Calculated properties

1. sodium gold sulfide (Na3AuS2) [R-3c]: r2SCAN+D4 volume 22.8 Å³/atom; vs expt.: volume 23.31 Å³/atom (diffraction)